Calculated properties

Cd$_2$TeSe (space group Cm, #8), +3% uniaxial deformation along [010] by PBE => theoretical lowest direct bandgap 0.397 eV
KO$_3$Br (space group R3m, #160) by GW (G0W0 from PBEsol) => theoretical lowest direct bandgap 6.602 eV
2H-copper aluminum oxide (space group P6$_3$/mmc, #194) by mBJ => theoretical lowest direct bandgap 3.277 eV
KMgLaMoO6 (space group F-43m) by LDA => theoretical lowest direct bandgap 1.905 eV
La$_2$S$_2$Te (space group I4/mmm, #139), under 6 GPa pressure by HSE06@PBE => theoretical lowest direct bandgap 1.690 eV
gallium telluride, freestanding sheet by LDA => theoretical lowest direct bandgap 1.707 eV
indium(III) telluride (space group Imm2, #44), +3% uniaxial deformation along [001] by PW91 (remark: doubtful: the gap is so narrow that the bands may be crossed or inverted) => theoretical lowest direct bandgap 0.154 eV [observed: unstrained In2Te3 (F-43m): smallest direct gap = 1.14 eV (298 K)]
Al$_3$InN$_4$ (space group I4/mmm, #139) by WC => theoretical lowest direct bandgap 3.214 eV
InGaO$_3$ (space group I4/mcm, #140) by HSE06@PBE => theoretical lowest direct bandgap 1.812 eV [observed: InGaO3 (β-Ga2O3 type, C2/m): band gap = 3.3 eV (approximate)]
GaVS$_4$ (space group Cmcm, #63), +1.6% (001) biaxial strain by revTPSS => theoretical lowest direct bandgap 0.763 eV
α-mercury sulfide, -2% (0001) biaxial strain by HSE06 => theoretical lowest direct bandgap 1.884 eV [observed: unstrained HgS (red HgS, P3121): band gap = 2.1 eV]
Ba$_2$ZrSnO$_6$ (space group P4/mmm, #123), +2.4% (001) biaxial strain by HSE06@PBE => theoretical lowest direct bandgap 4.117 eV [observed: unstrained BaZr0.5Sn0.5O3 (alloy, Pm-3m): band gap = 4.2 eV (UV-vis diffuse reflectance at room temperature)]
HfSnS$_2$Se$_2$ (space group P3m1, #156), +1% (0001) biaxial strain by GW (G0W0 from PBE) => theoretical lowest direct bandgap 1.472 eV
alpha-cristobalite silica, under 5 GPa pressure by HSEsol => theoretical lowest direct bandgap 7.551 eV [observed: SiO2 (P42/mnm) at ambient pressure: optical gap = 8.75 eV (single crystal, 290 K, optical absorption threshold)]
PbSnO$_2$ (space group P4mm, #99) by GW (G0W0 from LDA) => theoretical lowest direct bandgap 2.735 eV
LuCuO2 (space group R-3m), at 1.5 GPa by HSEsol => theoretical lowest direct bandgap 4.066 eV
HfZrSi$_2$O$_8$ (space group I$\bar{4}$m2, #119), -1.2% uniaxial deformation along [100] by TASK => theoretical lowest direct bandgap 6.311 eV
MgZnTe2 (space group R3m), at 1.5 GPa by PBEsol+SOC => theoretical lowest direct bandgap 1.147 eV
TaNbN2 (space group Imm2), +3% biaxial strain in the (001) plane, other dimensions held by HSE06@PBE => theoretical lowest direct bandgap 1.032 eV
Zn$_4$SSe$_2$Te (space group I$\bar{4}$, #82) by PBE => theoretical lowest direct bandgap 1.151 eV
scandium tantalate (space group P$\bar{4}$m2, #115) by r²SCAN => theoretical lowest direct bandgap 3.466 eV
rhombohedral aluminum carbide, +3% (0001) biaxial strain by r²SCAN => theoretical lowest direct bandgap 2.267 eV
La$_2$ScAlO$_6$ (space group P4/mmm, #123) by HSE03 => theoretical lowest direct bandgap 4.091 eV
KF (space group Fm-3m), +1.5% uniaxial strain along [111], other dimensions held by GW (G0W0 from LDA) => theoretical lowest direct bandgap 10.09 eV [observed: unstrained KF (rocksalt, Fm-3m): band gap = 10.7 eV]